Compound; Symmetry; Case; measured; Theory; Average volume per atom [Å³/atom]
Al2Ru; I4/mmm, tetragonal; (001) in-plane biaxial strain of +0.5%; -; PBEsol; 13.8
ordered Zr0.5Ti0.5Si; Pmmn, orthorhombic; -; -; PBE; 16.7
ZrN (zirconium nitride); P63/mmc, hexagonal; (0001) in-plane biaxial strain of +3%; unstrained ZrN (Fm-3m): volume = 11.99 Å³/atom (diffraction); r2SCAN; 12.7
cubic barium zirconate; -; -; volume = 14.73 Å³/atom (diffraction); PET-MAD-S 1.6+D3(BJ) (machine-learned potential); 14.7
rock-salt lead telluride; -; -; volume = 33.36 Å³/atom (120 K, diffraction); PET-MAD-S 1.6 (machine-learned potential); 35.1
ScRuLa2O6; Fm-3m, cubic; -; -; SevenNet-l3i5 (machine-learned potential); 13.1
Sb2S2Te; I4/mmm, tetragonal; -; -; PBE; 25.8
CoB (cobalt monoboride); Pnma, orthorhombic; at 10 GPa; CoB (Pnma) at ambient pressure: volume = 7.86 Å³/atom (diffraction); r2SCAN; 7.4
TiN (titanium nitride); -; at 6 GPa; TiN (Fm-3m) at ambient pressure: volume = 9.51 Å³/atom (diffraction); revPBE; 9.5
NbGeO4; Cmmm; -; -; r2SCAN; 10.5
Ni3Sn2In2; C2/m; -; -; PET-OMat-S (machine-learned potential); 18.2
AlAs (aluminum arsenide); -; -; volume = 22.67 Å³/atom (diffraction); PBE; 23.8
chalcopyrite zinc tin phosphide; I-42d, tetragonal; -1.5% strain applied along the [001] axis; -; PBE+D3(BJ); 22.7
ordered Ga0.5Al0.5N; P4/mmm, tetragonal; -1% strain applied along the [001] axis; -; LDA; 8.6
MnFePd3Ni3; P-4m2; -1% biaxial strain in the (001) plane; -; PET-OMat-S (machine-learned potential); 13.0
ordered SnSe1.25S0.75; Cm, monoclinic; (010) in-plane biaxial strain of +1%; -; PBEsol; 25.6
ordered Sc0.6Al0.4N; C2/m, monoclinic; -0.75% strain applied along the [100] axis; -; PBEsol; 10.0
rock-salt RbBr; Fm-3m; -2% uniaxial strain along [001]; unstrained RbBr (Fm-3m): volume = 40.65 Å³/atom (diffraction); PBEsol; 39.8
orthorhombic tridymite (silica); C2221, orthorhombic; (001) in-plane biaxial strain of +2%; unstrained SiO2 (C2221): volume = 15.08 Å³/atom (diffraction); PBE+D3(BJ); 14.0
Pb4Pt; P4/nbm, tetragonal; (100) in-plane biaxial strain of -0.75%; unstrained Pb4Pt (P4/nbm): volume = 26.55 Å³/atom (diffraction); SevenNet-0 (machine-learned potential); 28.5
NiCoGeSi; Pmm2, orthorhombic; -; -; SCAN; 11.7
AlCuAsI; R3m, rhombohedral; -; -; PBE+D3(BJ); 22.5
ordered Hf0.5Ti0.5O2; R-3m, rhombohedral; -; -; PBE; 10.2
Cu2AgCo; Pmm2, orthorhombic; -; -; AM05; 12.5
Rh (rhodium); -; -; volume = 13.75 Å³/atom (diffraction); GFN1-xTB (tight binding); 14.2
ordered Ba1.5Sr1.5GeS; P-4m2, tetragonal; -; -; PBEsol; 36.9
PbSi2C2Sn; P3m1, trigonal; -2.4% strain applied along the [0001] axis; -; rev-vdW-DF2; 16.3
WS2 (tungsten disulfide); P63/mmc, hexagonal; -; volume = 17.68 Å³/atom (diffraction); LDA; 17.1
TiW; Cmmm; -; -; PBEsol; 15.6
MoTe2; P21/m; -; MoTe2 (P63/mmc): volume = 24.96 Å³/atom (diffraction); r²SCAN+D3(BJ); 25.7
HfSiC2; R3m; -; -; SevenNet-l3i5 (machine-learned potential); 13.6
cubic perovskite rubidium lead iodide; -; -; -; PBE; 52.1